Simulation summary

Within r2SCAN+rVV10 shifted to the HSE06 gap, Cs3Y2BiSe6 (C2/m) is found to have a RI (long-wavelength limit) of 2.45, a high-frequency relative permittivity of 5.99, a RI at 589 nm of 2.64, a long-wavelength birefringence of 0.121, a Δn(589 nm) of 0.173 and a ν<sub>d</sub> of 9.6.
C12H19NO3 (P1) was studied in r2SCAN+rVV10 shifted to the HSE06 gap, where its RI (long-wavelength limit) equals 1.63, its high-frequency relative permittivity equals 2.67, its RI at 589 nm equals 1.66, its long-wavelength birefringence equals 0.082, its Δn(589 nm) equals 0.094 and its ν<sub>d</sub> equals 37.
Within r2SCAN+rVV10 shifted to the HSE06 gap, BaYCuSe3 (Cmcm) is found to have a RI (long-wavelength limit) of 2.55, a high-frequency relative permittivity of 6.52, a RI at 589 nm of 2.75, a long-wavelength birefringence of 0.074, a Δn(589 nm) of 0.089 and a direct absorption onset at α = 1 μm⁻¹ of 2.50 eV.
RbGdSe4 (P4/nbm) was studied in r2SCAN+rVV10 shifted to the HSE06 gap, where its RI (long-wavelength limit) equals 2.59, its high-frequency relative permittivity equals 6.73, its RI at 589 nm equals 2.92, its long-wavelength birefringence equals 0.541, its Δn(589 nm) equals 0.798 and its direct absorption onset at α = 1 μm⁻¹ equals 2.25 eV.
Pb1 S1 (#62) was studied in r2SCAN shifted to the HSE06 gap with spin–orbit coupling, where its RI (long-wavelength limit) equals 3.53, its high-frequency relative permittivity equals 12.5, its RI at 589 nm equals 4.42, its long-wavelength birefringence equals 0.383, its Δn(589 nm) equals 0.768 and its direct absorption onset at α = 1 μm⁻¹ equals 1.46 eV. Measurements on Pb1 S1 (Fm-3m) find a refractive index of 4 (at 1000 nm) and an electronic permittivity of 17.9 (298 K).
S2 Sn1 (#166) was studied in r2SCAN+rVV10 shifted to the HSE06 gap, where its RI (long-wavelength limit) equals 2.64, its high-frequency relative permittivity equals 6.97, its RI at 589 nm equals 2.84, its long-wavelength birefringence equals 0.120, its Δn(589 nm) equals 0.099 and its direct absorption onset at α = 1 μm⁻¹ equals 2.71 eV. Experimentally, S2 Sn1 (CdI2 type, P-3m1) has a refractive index of 2.72 (single crystal, at 2100 nm, in the basal plane, 300 K, reflectivity) and a size of the birefringence of 0.69 (single crystal, at 690 nm). Experimentally, S2 Sn1 (P-3m1) has an electronic permittivity of 7.6 (in the basal plane).
F6 Mn1 Rb2 Zn1 (#225) was studied in r2SCAN+U shifted to the HSE06 gap, where its RI (long-wavelength limit) equals 1.52, its high-frequency relative permittivity equals 2.30, its RI at 589 nm equals 1.53, its ν<sub>d</sub> equals 81, its direct absorption onset at α = 1 μm⁻¹ equals 6.21 eV and its calculated optical absorption onset relative to E<sub>g</sub> equals 1.33 eV.
Within r2SCAN+U shifted to the HSE06 gap, Ga1 La2 Ni1 O6 (#12) is found to have a RI (long-wavelength limit) of 2.42, a high-frequency relative permittivity of 5.85, a RI at 589 nm of 3.02, a long-wavelength birefringence of 0.306, a Δn(589 nm) of 0.476 and a direct absorption onset at α = 1 μm⁻¹ of 2.14 eV.
RbCoScCl6 (C2) was studied in r2SCAN+U+rVV10 shifted to the HSE06 gap, where its RI (long-wavelength limit) equals 1.71, its high-frequency relative permittivity equals 2.92, its RI at 589 nm equals 1.74, its long-wavelength birefringence equals 0.021, its Δn(589 nm) equals 0.024 and its ν<sub>d</sub> equals 33.
Mg1 Ni1 O2 (#141) was studied in r2SCAN+U shifted to the HSE06 gap, where its RI (long-wavelength limit) equals 1.93, its high-frequency relative permittivity equals 3.72, its RI at 589 nm equals 1.97, its long-wavelength birefringence equals 0.065, its Δn(589 nm) equals 0.078 and its ν<sub>d</sub> equals 34.
Within r2SCAN+rVV10 shifted to the HSE06 gap, C10H10N4 (P-1) is found to have a RI (long-wavelength limit) of 1.86, a high-frequency relative permittivity of 3.45, a RI at 589 nm of 1.93, a long-wavelength birefringence of 0.514, a Δn(589 nm) of 0.598 and a ν<sub>d</sub> of 15.
Ga1 K1 Po2 (#140) was studied in r2SCAN+rVV10 shifted to the HSE06 gap, where its RI (long-wavelength limit) equals 2.99, its high-frequency relative permittivity equals 8.96, its RI at 589 nm equals 4.05, its long-wavelength birefringence equals 0.386, its Δn(589 nm) equals 0.432 and its direct absorption onset at α = 1 μm⁻¹ equals 1.85 eV.
C<sub>20</sub>H<sub>14</sub>F<sub>2</sub> (#14) was studied in r2SCAN+rVV10 shifted to the HSE06 gap, where its RI (long-wavelength limit) equals 1.95, its high-frequency relative permittivity equals 3.81, its RI at 589 nm equals 2.08, its long-wavelength birefringence equals 0.411, its Δn(589 nm) equals 0.506 and its ν<sub>d</sub> equals 8.7.
Nd2SnS5 (Pbam) was studied in r2SCAN shifted to the HSE06 gap, where its RI (long-wavelength limit) equals 2.94, its high-frequency relative permittivity equals 8.64, its RI at 589 nm equals 3.19, its long-wavelength birefringence equals 0.013, its Δn(589 nm) equals 0.208 and its direct absorption onset at α = 1 μm⁻¹ equals 0.78 eV.
Within r2SCAN+U shifted to the HSE06 gap, Cd1 Cr1 F6 K1 (#163) is found to have a RI (long-wavelength limit) of 1.45, a high-frequency relative permittivity of 2.10, a RI at 589 nm of 1.46, a long-wavelength birefringence of 0.028, a Δn(589 nm) of 0.030 and a ν<sub>d</sub> of 69.
Pr1 S6 Y3 (#11) was studied in r2SCAN shifted to the HSE06 gap, where its RI (long-wavelength limit) equals 2.48, its high-frequency relative permittivity equals 6.13, its RI at 589 nm equals 2.64, its long-wavelength birefringence equals 0.023, its Δn(589 nm) equals 0.034 and its direct absorption onset at α = 1 μm⁻¹ equals 2.52 eV.
Within r2SCAN+rVV10 shifted to the HSE06 gap, KLiThS3 (Cmcm) is found to have a RI (long-wavelength limit) of 2.18, a high-frequency relative permittivity of 4.74, a RI at 589 nm of 2.28, a long-wavelength birefringence of 0.168, a Δn(589 nm) of 0.200 and a ν<sub>d</sub> of 16.
Within r2SCAN shifted to the HSE06 gap, Be1 Bi1 F6 K1 (#11) is found to have a RI (long-wavelength limit) of 1.58, a high-frequency relative permittivity of 2.48, a RI at 589 nm of 1.59, a long-wavelength birefringence of 0.016, a Δn(589 nm) of 0.016 and a ν<sub>d</sub> of 53.
Within r2SCAN+U shifted to the HSE06 gap, Mn2 O6 Ra1 Sr1 (#194) is found to have a RI (long-wavelength limit) of 2.31, a high-frequency relative permittivity of 5.34, a RI at 589 nm of 2.43, a long-wavelength birefringence of 0.111, a Δn(589 nm) of 0.137 and a ν<sub>d</sub> of 14.
Gd1 Rb1 S2 (#166) was studied in r2SCAN+rVV10 shifted to the HSE06 gap, where its RI (long-wavelength limit) equals 2.17, its high-frequency relative permittivity equals 4.71, its RI at 589 nm equals 2.28, its long-wavelength birefringence equals 0.099, its Δn(589 nm) equals 0.128 and its ν<sub>d</sub> equals 14.
Within r2SCAN+U shifted to the HSE06 gap, F6 Li1 Na2 V1 (#14) is found to have a RI (long-wavelength limit) of 1.44, a high-frequency relative permittivity of 2.08, a RI at 589 nm of 1.45, a long-wavelength birefringence of 0.005, a Δn(589 nm) of 0.005 and a ν<sub>d</sub> of 76.
Within r2SCAN+rVV10 shifted to the HSE06 gap, Cs1 Na2 P1 S4 (#121) is found to have a RI (long-wavelength limit) of 1.93, a high-frequency relative permittivity of 3.71, a RI at 589 nm of 1.98, a long-wavelength birefringence of 0.012, a Δn(589 nm) of 0.012 and a ν<sub>d</sub> of 25.
F6 Na1 Np1 (#225) was studied in r2SCAN shifted to the HSE06 gap, where its RI (long-wavelength limit) equals 1.41, its high-frequency relative permittivity equals 1.99, its RI at 589 nm equals 1.42, its ν<sub>d</sub> equals 50, its direct absorption onset at α = 1 μm⁻¹ equals 6.42 eV and its calculated optical absorption onset relative to E<sub>g</sub> equals 2.92 eV.
Al1 Cr1 Ru1 Zr1 (#216) was studied in r2SCAN shifted to the HSE06 gap, where its RI (long-wavelength limit) equals 5.12, its high-frequency relative permittivity equals 26.2, its RI at 589 nm equals 5.54, its direct absorption onset at α = 1 μm⁻¹ equals 0.68 eV, its calculated optical absorption onset relative to E<sub>g</sub> equals 0.01 eV and its direct absorption onset at α = 10 μm⁻¹ equals 1.07 eV.